DFT results

Crystal; Symmetry; Case; Theory; Remark; Result; experimental value
Zr2CS MAX phase; -; Hf_{Zr}, dopant: Hf, 6.25%; r2SCAN meta-GGA; -; N(E) within ~0.4 eV of EF 0.228 states/eV per atom; -
Ba1 Co1 O2; P3_121; -; PET-OMat-S (machine-learned potential); -; V/N 17.5 Å³ per atom; volume = 16.62 Å³/atom (diffraction)
Mo3 Si3 W2; C2/c; Al_{Si} (next to 4 Mo, 2 Si and 4 W), 1/12 substitution; MACE-MPA-0 (machine-learned potential); -; substitutional energy 0.52 eV; -
ordered Ga0.5Al0.5Te; -; isolated sheet, with -0.8% equibiaxial strain applied in the sheet plane; HSEsol; doubtful; ionization energy 5.89 eV; -
S1 Si1 Zr1; P4/nmm; -2.4% biaxial strain in the (001) plane; LAK; -; computed energy gap between occupied and unoccupied states 0.000 eV; -
S2 Se1 Zn3; Imm2; -; Stillinger-Weber (force field); -; V/N 21.0 Å³ per atom; -
ordered Hg0.5Zn0.5S(11-20) slab; P3m1; 5.9 Å thick film; AM05; -; E_vac − E_CBM 3.76 eV; -
Mg2 O3 Zn1; P-3m1; Vac_{Zn}×, +3% biaxial strain in the (0001) plane (cubic {111}), 24-atom supercell; LAK; -; "net spin magnetization integrated over the cell 2 μ_B; maximum site-projected spin moment 0.202 μ_B"; -
NiAs-type LaI(11-20) slab; -; 9.9 Å thick film; DFT (PBEsol); -; workfunction 2.19 eV; -
SnGe2; P-3m1; (11-20) surface, 6.4 Å film, hydrogen-capped; DFT (PBE); -; "nucleus-to-nucleus film thickness excluding hydrogen atoms 4.347 Å; d_min (non-H atoms only) 2.476 Å"; -
PtS2; P-3m1; sheet, 3 layers; PBE+D3(BJ); without LO-TO splitting; highest optical phonon frequency at Γ 341 1/cm; -
C3 Ta2 Ti1; Immm; Ti_{Ta}×, relative to the pure elements, supercell of 30 atoms; PET-OMAD-S (machine-learned potential); -; defect formation energy -0.65 eV; -
As1 Cs4 I2 Mg2 Sb1; P1; -; r2SCAN+rVV10; doubtful: it includes the strain energy of another functional's geometry; energy of mixing ΔE_mix (reference states: Cs2MgAsI and Cs2MgSbI, both in space group Ima2) -1.054 meV atom⁻¹; -
beta-tin-type InSb(100) slab; I-4m2; 14.5 Å thick film; DFT-LDA; doubtful: it includes the strain energy of another functional's geometry; surface energy per unit area 0.54 J m-2; -
Mo2SSe3; P-6m2; neutral Se vacancy (site 1 of 3), 36-atom cell; r2SCAN+D3(BJ); -; "computed widest DOS gap near the Fermi level EF 0.319 eV; computed energy gap between occupied and unoccupied states 0.319 eV"; -
Ga2 In5 P7; Cm; Pb_{In} (site 3 of 3), 1/10 substitution; DFT (PBEsol); -; substitutional energy 1.48 eV; -